DFT results

formula & symmetry & system & method & remark & result & experimental value \\
\hline
Ba2PTaO6 & P4/mmm & - & r2SCAN & - & density of states within about 0.2 eV of the Fermi level 0.045 states/eV per atom & - \\
MgP₂TiTe₆ & C2 & - & PBE+D3(BJ) & not the ground state & density 5.351 g/cm³; mean distance to the nearest neighbour 2.528 Å; lattice constant a 6.844 Å; lattice constant b 11.87 Å; lattice constant c 7.234 Å; β of the conventional cell 108.1 ° & - \\
MgLaLuO4 & I4mm & at 9 GPa & r2SCAN & - & volume 12 Å³ per atom & - \\
Sn₃ZnO₄ & Pmm2 & biaxially strained by +2% in the (001) plane & PBE0@PBE & - & theoretical band gap 2.0 eV & - \\
ReO3-type scandium trifluoride & - & - & LDA & - & theoretical smallest direct gap 6.952 eV & - \\
cubic silicon nitride & - & - & PBE+D3 & doubtful & hole mass (harmonic mean over directions) 0.740 m_e & - \\
CoNiB₂ & P4/mmm & - & MACE-MPA-0 (machine-learned potential) & without LO-TO splitting & top optical phonon 490 cm⁻¹ & - \\
HgGaAlO4 & R3m & +1.5% shear strain between [11-20] and [0001] & PBEsol & doubtful: the cells may differ in a second way, such as a distortion that only some of them made, so their differences needn't come from the stated change & theoretical band gap 0.9 eV & - \\
K₃SbTe₄ & R3c & - & PW91 & - & mean electron mass 0.45 electron masses & - \\
GaAlPAs & R3m & - & SCAN & doubtful: it includes the strain energy of another functional's geometry & energy of formation -0.5 eV per atom & - \\
lithium metathiogermanate & Cc & - & PBE & doubtful & mean electron mass 0.63 electron masses & - \\
In2TeSe & - & sheet, +0.75% biaxial strain in its plane & HSEsol & - & theoretical smallest direct gap 1.842 eV & - \\
InAlPAs & R3m & biaxially strained by -1.5% in the (0001) plane & PBEsol & - & lattice constant a 4.014 Å; lattice constant c 20.28 Å; density 4.362 g/cm³; mean distance to the nearest neighbour 2.457 Å; shortest distance from As to its first shell of neighbours 2.442 Å; longest distance from As to its first shell of neighbours 2.552 Å & - \\
KAsTe₂ & P4/mbm & - & PBEsol & - & volume 32 Å³ per atom & - \\
Sr2Mn2Ni5F18 & P-1 & - & PBE+U & - & volume 13 Å³ per atom & - \\
Ho₂Ni₁₇C₃ & R3̄m & - & PBE & 4f levels left out & theoretical gap between filled and empty bands at the mesh's k-points, which can be wider than the band gap (0 if under 0.1 eV) 0.00 eV & - \\
Pb₂BiTaO₆ & Amm2 & biaxially strained by +1.6% in the (001) plane & PBE & - & longest distance from Ta to its first shell of neighbours 1.944 Å; strain normal to the (001) plane -3.118 % & - \\
B₄N₃P & Pmm2 & +2.4% strain applied along the [010] axis & PET-MAD-S 1.6 (machine-learned potential) & - & volume 7 Å³ per atom & - \\
B2 ZnCu & - & - & LDA & - & volume 12 Å³ per atom & volume 12.77 Å³/atom (diffraction) \\
ordered Sn₀.₂₅Ge₀.₁₂₅Si₀.₆₂₅ & Pm & biaxially strained by +3% in the (100) plane & LDA & - & volume 24 Å³ per atom & - \\
ordered Hg₀.₅Zn₀.₅S & P6₃mc & - & PBEsol & - & elastic constant C13 47.86 GPa; elastic constant C33 128.5 GPa; elastic constant C44 19.64 GPa; Poisson's ratio (Hill average) 0.350; longitudinal speed of sound in a polycrystal 3.953 km/s; transverse speed of sound in a polycrystal 1.898 km/s & - \\
Al₃P₂As & I4̄m2 & - & HSE06@PBE & - & theoretical band gap 2.2 eV & - \\
FeCoO₂ & P2/m & biaxially strained by -1.5% in the (100) plane & PBEsol & doubtful: the average over energy may be far from the value at the Fermi level itself, and can even change the other way & density of states within about 0.4 eV of the Fermi level 0.566 states/eV per atom & - \\
Sr2NbTiO6 & P4/mmm & at 3 GPa & r2SCAN & - & theoretical band gap 0.0 eV & - \\